When BaPdGe2 [R-3m] is calculated with AM05, the atomic volume is 23.2 Å^3/atom.
We ran DFT-LDA on VCrIr3Mn3 [P-6m2] (+2% uniaxial strain along [11-20]) and found that its atomic volume is 12.2 Å^3/atom.
We ran HSE on MoAu3 [Pmmn] (remark: doubtful) and found that its atomic volume is 17.6 Å^3/atom.
We ran DFT-LDA on BGa3InSb5 [R3m] and found that its atomic volume is 26.8 Å^3/atom.
We ran rVV10 on Hf2S2Se3Te3Zr2 [Pm] and found that its atomic volume is 27.7 Å^3/atom.
We ran r2SCAN+D3(BJ) on Al3CdGaO8Zn [P-1] and found that its atomic volume is 10.1 Å^3/atom.
When BeCaSe2 [Cm] is calculated with PET-OMAD-S (machine-learned potential), the atomic volume is 22.5 Å^3/atom.
We ran DFT-LDA on osbornite (NTi) (+0.5% (001) biaxial strain) and found that its atomic volume is 9.2 Å^3/atom. As measured, unstrained NTi (Fm-3m) has a volume of 9.49 Å³/atom (diffraction).
When F2Fe2OPb2S2 [I4/mmm] (under 4 GPa) is calculated with HSE, the atomic volume is 16.0 Å^3/atom.
We ran rVV10 on Hf2PtS6 [P-3m1] and found that its atomic volume is 21.6 Å^3/atom.
When As2CrHf [P-3m1] is calculated with optPBE-vdW, the atomic volume is 18.6 Å^3/atom.
When GaMgSc2 [Fm-3m] is calculated with HSE03, the atomic volume is 20.3 Å^3/atom.